DFT-HSE06 gives Cs2K2Ag2SbBi in Pm (remark: doubtful: it includes the strain energy of another functional's geometry) an energy relative to the composition-weighted average of K₄Ag₂SbBi and Cs₄Ag₂SbBi in their Amm2 forms of 16.85 meV/atom.
DFT-PBEsol predicts that SiGeO4 in P63mc has a ΔEf of -2.10 eV/atom.
DFT-PBE predicts that the (110) surface of c-boron nitride (6.4 Å thick layer) (remark: doubtful: it includes the strain energy of another functional's geometry) has an E_surf of 2.84 J/m².
PBE0@PBE predicts that a nanosheet of GeSb₂Se₄ (remark: doubtful: the step to a band edge, which was taken from another method's bands, may not hold here) has an ionisation energy of 5.34 eV.
DFT-PBE gives a nanosheet of iron(II) selenide in P4/nmm, #129 (1 layer thick) (remark: doubtful) a DOS within ~0.2 eV of EF of 0.729 states/eV per atom.
DFT-PBEsol predicts that the (11-20) surface of Ga₂InP₂Sb in P3m1, #156 (8.1 Å thick layer) has an E_vac − E_CBM of 4.07 eV.
revPBE gives a nanosheet of TiSSe in P3m1, #156 (1 layer thick) a DOS within ~0.2 eV of EF of 0.254 states/eV per atom.
vdW-DF-C09 gives lithium zinc antimonide in Pmmn, #59 (ε_biaxial = +0.5%, strain plane (100)) a DOS within ~0.4 eV of EF of 0.092 states/eV per atom.
r2SCANh gives Zn₂Mg₂HF₇ in Cm, #8 a calculated band gap of 6.33 eV.
SevenNet-l3i5 (machine-learned potential) gives FeB-type titanium monoboride a mean atomic volume of 10.7 Å3/atom. Experimentally, it has a volume of 10.67 Å³/atom (diffraction).
PET-OMat-S+D3(BJ) (machine-learned potential) gives a neutral Cl-on-Br antisite in Na2ClBr in R-3m (28-atom cell, from the pure elements) a formation energy of -0.49 eV.
WC predicts that the (100) surface of ReTaSi₄ in C2/m, #12 (4.0 Å thick layer) has a DOS within ~0.2 eV of EF of 0.975 states/eV per atom.
DFT-PBEsol gives rock-salt niobium monocarbide in Fm-3m, #225 a DOS within ~0.2 eV of EF of 0.360 states/eV per atom and a ⟨vF⟩ of 8.180 10⁵ m/s.
PBE+D3(BJ) gives a nanosheet of In₄Te₂SeS (remark: doubtful: it includes the strain energy of another functional's geometry) an E_mix (reference: In₂TeSe and In₂TeS sheets of the same type) of -0.439 meV/atom.
DFT-PBEsol predicts that Cl on the C site (ClC) (next to 2 Nb and 4 Ta) in NbTaC in P2/m, #10 (+1% biaxial strain in the (001) plane ({10-10} of the parent hexagonal lattice), 25% Cl doping) has a lattice parameter along the a axis of 4.981 Å, a cell parameter along the b axis of 3.133 Å, a lattice constant c of 5.522 Å, an average of the 6 shortest interatomic distances from the doping site of 2.335 Å and a relative change in volume per atom of 3.545 %.
DFT-PBE gives Ga on the Si site (GaSi) in SnHf₂SiO₈ in I-4m2, #119 (1/4 substitution) a lattice parameter along the a axis of 6.760 Å, a lattice constant c of 6.529 Å, an average of the 4 shortest interatomic distances from the doping site of 1.847 Å and a relative change in volume per atom of 1.383 %.
SevenNet-0 (machine-learned potential) predicts that Zn on the Al site (ZnAl) (4-fold site) in Al₃AuLa in I4mm, #107 (1/15 substitution) has a substitutional energy of 0.28 eV.
HSE06@PBE gives the (001) surface of rock-salt YN in Fm-3m (12.1 Å film) an ionisation energy of 3.93 eV.
optB86b-vdW gives the (11-20) surface of Ge3Sn in R3m (8.5 Å film, hydrogen-capped) an ionisation energy of 4.63 eV.
DFT (LDA) gives a nanosheet of carbon (biaxial strain ε∥ = +3.2%) a calculated highest occupied to lowest unoccupied eigenvalue gap of 0.000 eV.
PET-OMAD-S+D3(BJ) (machine-learned potential) gives Sc₄Sb₃AsSe₈Te₄ in R3m, #160 an elastic modulus C44 of 47.86 GPa, an ω_max(Γ) of the simulation cell of 267.9 cm^-1, an energy relative to the composition-weighted average of ScSbSe₂Te and ScAsSe₂Te in their R3m forms of 1.744 meV/atom and a VRH Poisson's ratio of 0.244.
DFT-PBE predicts that the (110) surface of TaHfSi in Fmmm, #69 (6.7 Å thick layer) has a DOS within ~0.2 eV of EF of 0.995 states/eV per atom.
DFT-PBE predicts that the (11-20) surface of CuAl in P-6m2, #187 (8.4 Å thick layer) has an E_surf of 1.09 J/m².
rev-vdW-DF2 gives WMoTi₂S₈ in Pm, #6 a ΔEf of -1.15 eV/atom.